[Stillinger-Weber (force field)] MoSe2, sheet (remark: without LO-TO splitting): maximum zone-center phonon frequency (no LO-TO splitting) = 403 cm^-1
[MACE-MPA-0 (machine-learned potential)] trigonal Ga₂AlAs₃ (P3m1, #156) (remark: without LO-TO splitting): maximum zone-center phonon frequency (no LO-TO splitting) = 332 cm^-1
[PET-MAD-S 1.6 (machine-learned potential)] GeSc2Te4 (I-4m2) (remark: without LO-TO splitting): maximum zone-center phonon frequency (no LO-TO splitting) = 219 cm^-1
[PET-OMat-S (machine-learned potential)] ReAg (Cmmm) (remark: without LO-TO splitting): maximum zone-center phonon frequency (no LO-TO splitting) = 176 cm^-1
[PBEsol] trigonal Pb₃CGe₂ (P3m1, #156) (remark: without LO-TO splitting): maximum zone-center phonon frequency (no LO-TO splitting) = 446 cm^-1
[LDA] cubic PbHfO3 (Pm-3m) (remark: without LO-TO splitting): maximum zone-center phonon frequency (no LO-TO splitting) = 604 cm^-1
[PBEsol] TiHfO4 (Cmmm) (remark: without LO-TO splitting): maximum zone-center phonon frequency (no LO-TO splitting) = 800 cm^-1
[PBEsol] In2GaAlO6 (P-6m2) (remark: without LO-TO splitting): maximum zone-center phonon frequency (no LO-TO splitting) = 717 cm^-1
[PET-OMAD-S (machine-learned potential)] lithium-intercalated graphite (LiC₆), (0001) plane strained biaxially by -1.5% (remark: without LO-TO splitting): maximum zone-center phonon frequency (no LO-TO splitting) = 1491 cm^-1 [experimental value: unstrained LiC6 (P6/mmm): highest zone-centre phonon 1595 cm⁻¹ (Raman)]
[MACE-MPA-0 (machine-learned potential)] Bi2TiAlO6 (P4/mmm) (remark: without LO-TO splitting): maximum zone-center phonon frequency (no LO-TO splitting) = 615 cm^-1
[Stillinger-Weber (force field)] WMoS₄, 2D slab, isotropic in-plane strain of +2.25% (remark: without LO-TO splitting): maximum zone-center phonon frequency (no LO-TO splitting) = 498 cm^-1
[PET-MAD-S 1.6+D3(BJ) (machine-learned potential)] tetragonal Rb₂BaZnF₆ (P4/mmm, #123) (remark: without LO-TO splitting): maximum zone-center phonon frequency (no LO-TO splitting) = 571 cm^-1
[LDA] rhombohedral gallium(III) selenide (R-3m, #166) (remark: without LO-TO splitting): maximum zone-center phonon frequency (no LO-TO splitting) = 239 cm^-1
[PBE] SrCaO2 (R-3m), at 6 GPa (remark: without LO-TO splitting): maximum zone-center phonon frequency (no LO-TO splitting) = 464 cm^-1
[SevenNet-0 (machine-learned potential)] monoclinic lanthanum scandate (P2/m, #10) (remark: without LO-TO splitting): maximum zone-center phonon frequency (no LO-TO splitting) = 576 cm^-1
[vdW-DF-C09] orthorhombic magnesium chloride (Pnnm, #58) (remark: without LO-TO splitting): maximum zone-center phonon frequency (no LO-TO splitting) = 333 cm^-1